formula	symmetry	case	measured	theory	computed bandgap [eV]
magnesium fluoride	Imma, orthorhombic	started as Imma	MgF2 (P42/mnm): band gap = 12.4 eV (reflectance)	revPBE+D3(BJ)	6.42
HgZn3S4	P3m1	+1.5% biaxial strain in the (0001) plane	-	HSE06@PBE	1.74